Calculated properties

K₄Sb₂O₅ (Amm2) / PBE / formation enthalpy -1.45 eV per atom
2H-MoTe2 (P63/mmc), sheet, 1 layer / optB88-vdW (remark: doubtful: it includes the strain energy of another functional's geometry) / formation enthalpy -0.07 eV per atom
TiVCo₂Si₂ (P2₁/m) / WC (remark: doubtful: it includes the strain energy of another functional's geometry) / formation enthalpy -0.75 eV per atom
α-PbO2-type silica / PBE+D3 (remark: doubtful: it includes the strain energy of another functional's geometry) / formation enthalpy -2.57 eV per atom; vs observed: SiO2 (alpha quartz, P3121): formation enthalpy = -910.94 kJ/mol
ordered Hf₀.₅Ti₀.₅O₂ (P2₁) / SevenNet-l3i5 (machine-learned potential) / formation enthalpy -3.25 eV per atom; vs observed: HfTiO4 (orthorhombic alpha-PbO2 type, disordered, Pbcn): formation enthalpy = -2034 kJ/mol (powder, 298 K, oxide-melt solution calorimetry with tabulated oxide enthalpies)
Al₅GaN₆ (P31m) / PBE+D3 (remark: doubtful: it includes the strain energy of another functional's geometry) / formation enthalpy -1.33 eV per atom
CoNi4Si10 (Immm) / PBE / formation enthalpy -0.39 eV per atom
Sb4As3Br3 (C2/m), sheet, 1 layer / PET-OMAD-S (machine-learned potential) (remark: doubtful: it includes the strain energy of another functional's geometry) / formation enthalpy -0.16 eV per atom
ThCr2Si2-type BaRh₂As₂ (I4/mmm) / LDA / formation enthalpy -0.83 eV per atom
rhombohedral LaAlO3 (R-3c) / LDA / formation enthalpy -3.79 eV per atom; vs observed: formation enthalpy = -3588 kJ/mol for La2Al2O6 (298 K)
ordered NiGe₀.₅Si₀.₅ (Pmm2) / PBE / formation enthalpy -0.31 eV per atom
ordered AlAs₀.₂₅P₀.₇₅ (Pm3̄m) / PET-OMat-S (machine-learned potential) / formation enthalpy -0.29 eV per atom
CdPdO₂ (Pmna) / PBEsol / formation enthalpy -0.81 eV per atom
M'-type yttrium tantalate / SevenNet-l3i5 (machine-learned potential) / formation enthalpy -3.25 eV per atom; vs observed: formation enthalpy = -2067 kJ/mol (M' monoclinic, powder, 298 K, oxide melt solution calorimetry with literature oxide enthalpies)
In2TeS (Pmn21) / LAK (remark: doubtful: it includes the strain energy of another functional's geometry) / formation enthalpy -0.54 eV per atom
Al5InN2P4 (Pm) / TPSS (remark: doubtful: it includes the strain energy of another functional's geometry) / formation enthalpy -0.58 eV per atom
cristobalite-type aluminum phosphate (I4̄) / MACE-MPA-0 (machine-learned potential) / formation enthalpy -2.84 eV per atom; vs observed: AlPO4 (phase not stated): formation enthalpy = -1733.8 kJ/mol (single crystal, 298 K)
Zn4SiGe3N8 (P1) / MACE-MPA-0 (machine-learned potential) / formation enthalpy -0.40 eV per atom
ordered Ba₀.₅Sr₀.₅Bi₂O₄, free-standing 2D crystal / rSCAN (remark: doubtful: it includes the strain energy of another functional's geometry) / formation enthalpy -1.85 eV per atom
GaTeCl (Pnnm) / PBE+D3(BJ) / formation enthalpy -0.75 eV per atom
aluminum niobate (AlNbO₄) (Pbcn) / r²SCAN / formation enthalpy -3.08 eV per atom
ordered Hf₁.₅Zr₀.₅CSi (Pm) / PBEsol / formation enthalpy -0.47 eV per atom
ordered Cs₀.₅Rb₂.₅AuGe₄ (Pmm2) / PBEsol / formation enthalpy -0.26 eV per atom
Sn₂Si₃CGe₄ (Imm2) / PET-OMAD-S (machine-learned potential) / formation enthalpy 0.26 eV per atom
YLuSc2O6 (R3) / LDA (remark: doubtful: it includes the strain energy of another functional's geometry) / formation enthalpy -3.82 eV per atom
Ba₃TiMoO₈ (R3m) / PBEsol / formation enthalpy -2.82 eV per atom
VReSi₄ (C2/m) / revPBE (remark: doubtful: it includes the strain energy of another functional's geometry) / formation enthalpy -0.41 eV per atom
ordered Cd₀.₂₅Hg₀.₂₅Mg₀.₃₇₅Zn₀.₁₂₅Se (Cm) / PET-MAD-S 1.6 (machine-learned potential) / formation enthalpy -0.90 eV per atom
In2GaTe2Se (P3m1) / PBEsol / formation enthalpy -0.30 eV per atom
NaHTeO4 (P21/c) / MS2 (remark: doubtful: it includes the strain energy of another functional's geometry) / formation enthalpy -1.20 eV per atom
CdTaVO₆ (Cm) / optB88-vdW / formation enthalpy -2.70 eV per atom
InGaSSe (R3m), sheet, 1 layer / optB86b-vdW (remark: doubtful: it includes the strain energy of another functional's geometry) / formation enthalpy -0.52 eV per atom